Simulation summary

crystal & space group & case & method & remark & result & observed \\
\hline
Ba$_2$NiLi & R3m, no. 160 & - & vdW-DF-C09 & - & DOS within ~0.2 eV of E$_F$ 0.920 states/eV per atom; Fermi-surface average of v$_F$ 2.716 10⁵ m/s & - \\
fcc Au & - & -0.75% axial strain in the [111] direction & HSE06 & - & computed energy gap 0.00 eV & unstrained Au (Fm-3m): band gap = 0 eV (a metal, no gap) \\
Ag2LiSbTe4 & I-42m & - & r2SCAN+SOC & - & mean atomic volume 33.4 A^3/atom & - \\
LaScNi$_2$ & Amm2, no. 38 & - & PBEsol & - & Poisson's ratio from the Hill-averaged bulk and shear moduli 0.344; longitudinal sound velocity v$_l$ (polycrystalline) 4.131 km s⁻¹; aggregate shear-wave velocity V$_S$ 2.016 km s⁻¹; Debye characteristic temperature from elastic data 254.2 K & - \\
Ca$_2$NiP & Amm2, no. 38 & - & mBEEF & - & mean atomic volume 22.2 A^3/atom & - \\
Na$_2$MgSiS$_4$ & I$\bar{4}$2m, no. 121 & - & r²SCAN & - & mean atomic volume 20.2 A^3/atom & - \\
LaFeGe$_3$ & I4mm, no. 107 & - & PET-OMAD-S (machine-learned potential) & - & softest optical mode frequency at q = 0 (negative if unstable) 97.20 cm^-1 & - \\
L12 TiIr$_3$ & Pm$\bar{3}$m, no. 221 & - & CHGNet 0.3.0 (machine-learned potential) & - & softest optical mode frequency at q = 0 (negative if unstable) 54.60 cm^-1 & - \\
Fe$_3$Ge & Pm$\bar{3}$m, no. 221 & (001)-plane biaxial strain: +1.6%, cell clamped out of plane & mBEEF & - & magnetic moment 1.93 μB per atom & unstrained Fe3Ge (cubic L1_2 (ε1), Pm-3m): saturation moment per atom = 1.65 μB (0 K) \\
Sr4PbTe3Se2 & Cm & - & rev-vdW-DF2 & doubtful: it includes the strain energy of another functional's geometry & excess enthalpy over a mechanical mixture of I4/m Sr$_4$PbSe$_5$ and I4/m Sr$_4$PbTe$_5$ 17.57 meV per atom & - \\
TaRuAs & F$\bar{4}$3m, no. 216 & - & PBEsol & - & incompressibility 208 GPa & - \\
YAgS$_2$ & C2, no. 5 & - & PBEsol & without LO-TO splitting & highest optical phonon frequency at Γ 287 cm^-1 & - \\
RuRhPt$_2$Al$_4$ & P4mm, no. 99 & - & r²SCAN & - & mean atomic volume 13.8 A^3/atom & - \\
PdInAu$_2$Sn$_2$ & R3m, no. 160 & - & HSEsol & - & mean atomic volume 21.8 A^3/atom & - \\
Ba$_3$Ta$_2$O$_8$ & R$\bar{3}$m, no. 166 & - & PBEsol & without LO-TO splitting & highest optical phonon frequency at Γ 868 cm^-1 & - \\
L12 Ni$_3$Pd & - & - & HSE06 & without LO-TO splitting & highest optical phonon frequency at Γ 239 cm^-1 & - \\